* CeSiO4 (I41/amd), interstitial O: r2SCAN with HSE06 band edges (0/−2) charge transition level below the CBM 0.30 eV
* IrPd2Ta (Amm2, orthorhombic): DFT (r2SCAN) electric field gradient (EFG) Vzz at iridium nuclei 15.9 ×10²¹ V/m², Ir quadrupolar asymmetry parameter ηQ 0.18, magnitude of the Ir quadrupole coupling constant 314 MHz, highest-frequency Ir NQR line 158 MHz
* AlKO12P4 (C2/m, monoclinic), at 600 K: DFT (r2SCAN) lattice thermal conductivity 1.5 W/(m·K), isotopically pure lattice thermal conductivity 1.5 W/(m·K), κ_lat (grain size 100 nm) 1.5 W/(m·K), phonon thermal diffusivity Dph 0.63 mm²/s, Cv-weighted anharmonic phonon linewidth as % of frequency 4.1
* Mg3PtRh2 (P4/mmm, tetragonal): DFT (r2SCAN) electric field gradient (EFG) Vzz at platinum nuclei -7.34 ×10²¹ V/m², Pt quadrupolar asymmetry parameter ηQ 0.00
* tetragonal barium titanate, Co on the Ti site: r2SCAN with HSE06 band edges (remark: By its imaginary polar vibration the perfect crystal would distort at 0 K, and these numbers are for the undistorted form) emission bandwidth at 300 K for hole capture by a center of charge -2 0.57 eV
* MoO8P2Pb (C2/c, monoclinic): r2SCAN+U shifted to the HSE06 gap α at 589 nm (direct transitions only) 12 per μm
* NiP2W (P63/mmc, hexagonal), electrons: r2SCAN+SOC (remark: The undoped crystal's own electrons and holes change the coefficient by 10 μV/K or more up to 10²¹ per cm³ at 300 K, up to 10²¹ at 600 K and up to 10²¹ at 900 K, and the second set's often at heavier doping and lower temperature too. Those values hang on the overlap, and on giving electrons and holes the same relaxation time. r2SCAN can close a real gap. HSE06 gives these bands no gap) Seebeck coefficient at 300 K and a carrier concentration of 1e+20 cm⁻³ -2 uV/K, Seebeck coefficient at 300 K and a carrier concentration of 1e+21 cm⁻³ -1 uV/K
* Y3ZnGe2 (Pnma): DFT (r2SCAN) magnetic moment per atom 0.00 Bohr magnetons per atom
* Na2Cu4S3 (C2/m), interstitial H: hybrid DFT (HSE06) (+1/−1) charge transition level above the VBM 0.19 eV, (+1/−1) charge transition level below the CBM 0.59 eV
* CsCuS3Zr (Cmcm, orthorhombic), on the r2SCAN structure: G0W0@r2SCAN computed bandgap energy 1.73 eV [experiment: band gap = 1.42 eV (diffuse reflectance)]
* Ca3La (R-3m, rhombohedral): DFT (r2SCAN) average partial charge on calcium by Bader partitioning 0.42 e, average partial charge on lanthanum by Bader partitioning -1.08 e
* AgPdRhO4 (Imma): HSE06+SOC relaxation-time-normalized electrical conductivity of the undoped crystal at 600 K 8.5e-05 ×10¹⁸ per Ω m s, relaxation-time-normalized electrical conductivity of the undoped crystal at 900 K 0.0078 ×10¹⁸ per Ω m s
* CaIrSb (Pnma, orthorhombic), 193Ir Mössbauer spectrum: DFT (r2SCAN) Mössbauer quadrupole splitting of iridium 2.89 mm/s, electric field gradient (EFG) Vzz at iridium nuclei 18.7 ×10²¹ V/m², Ir quadrupolar asymmetry parameter ηQ 0.18
* wurtzite-stannite Cu2MgS4Si: GW (G0W0@r2SCAN) computed bandgap energy 3.23 eV [experiment: band gap = 3.2 eV (orthorhombic)]
* As2BiSr5 (I4/mcm, tetragonal): r2SCAN+rVV10 volume 33.7 A^3/atom
* AuGe4Ni3Y2 (P-4m2, tetragonal): DFT (r2SCAN) electric field gradient (EFG) Vzz at gold nuclei -3.18 ×10²¹ V/m², Au quadrupolar asymmetry parameter ηQ 0.00, magnitude of the Au quadrupole coupling constant 42.0 MHz, highest-frequency Au NQR line 21.0 MHz
* calcium selenate (I41/a, tetragonal), Co on the Ca site: r2SCAN with HSE06 band edges (remark: further charges may be stable) (−2/−3) charge transition level below the CBM 0.27 eV
* AsIrKO6 (P312, trigonal): r2SCAN+SOC magnetocrystalline anisotropy K 21.6 MJ/m³, E_MCA 18 meV per magnetic atom
* Y3Mg3Rh2Ir (P-62m): DFT (r2SCAN) electric field gradient (EFG) Vzz at iridium nuclei 3.74 ×10²¹ V/m², Ir quadrupolar asymmetry parameter ηQ 0.00, magnitude of the Ir quadrupole coupling constant 73.9 MHz, highest-frequency Ir NQR line 36.9 MHz
* MgCoBO4 (Pnma), Co on Mg's site, in the growth that favours it most: r2SCAN with HSE06 band edges defect formation energy at mid-gap 0.37 eV
* ordered Cd0.2Zn0.8O (I-4m2, tetragonal), interstitial Zn, in the growth that favours it most: r2SCAN with HSE06 band edges (remark: further charges may be stable) E_form at the VBM (q = +2) -1.66 eV, E_form at the VBM (q = +1) 0.14 eV
* lead telluride (110) [Fm-3m]/yttrium disilicate (010) [C2/m]: r2SCAN+rVV10 with HSE06 band edges (remark: this method missed its lab check) conduction band step from Y2Si2O7 to PbTe -3.29 eV
* Ni4Sr5Zn (C2/m, monoclinic): DFT (r2SCAN) volume 28.6 A^3/atom
* BiCo6La12 (Im-3, cubic): r2SCAN+SOC μ_orb of Co (spins ∥ b) 0.040 Bohr magnetons, local orbital moment on La for spin quantisation along the a axis -0.003 Bohr magnetons, local orbital moment on Co for spin quantisation along the a axis 0.043 Bohr magnetons
* Co6Mn5Mo (Immm, orthorhombic): r2SCAN+SOC orbital magnetic moment of molybdenum with spins along c 0.008 Bohr magnetons, μ_orb of Mo (spins ∥ b) 0.009 Bohr magnetons
* BaZrF6 (Cmme), La on Ba's site, in the growth that favours it most: r2SCAN with HSE06 band edges (remark: further charges may be stable) E_form at the VBM (q = +1) -6.20 eV
* Fe2GaMoN (P4/mmm, tetragonal): r2SCAN+SOC local orbital moment on Ga for spin quantisation along the a axis -0.004 Bohr magnetons
* Ba4Ga3Ir2 (C2/m, monoclinic): DFT (r2SCAN) electric field gradient (EFG) Vzz at iridium nuclei 26.5 ×10²¹ V/m², Ir quadrupolar asymmetry parameter ηQ 0.51, magnitude of the Ir quadrupole coupling constant 522 MHz, highest-frequency Ir NQR line 272 MHz
* CoNi5 (C2/m, monoclinic): r2SCAN+SOC magnetocrystalline anisotropy K 1.03 MJ/m³, E_MCA 0.068 meV per magnetic atom, magnetocrystalline anisotropy field μ₀H_A 2.6 T, κ (magnetic hardness) 1.14, theoretical maximum energy product 197 kJ/m³
* Ag2HgSe2SiTe2 (C2, monoclinic): r2SCAN+rVV10 electric field gradient (EFG) Vzz at mercury nuclei 25.7 ×10²¹ V/m², Hg quadrupolar asymmetry parameter ηQ 0.88, magnitude of the Hg quadrupole coupling constant 240 MHz, highest-frequency Hg NQR line 135 MHz
* BiScSe3 (P21/m, monoclinic): HSE06+SOC undoped Seebeck coefficient at 900 K in the density-of-states scattering model -1 uV/K
* CoLaZn2 (Cmcm, orthorhombic): DFT (r2SCAN) Curie–Weiss temperature 69 K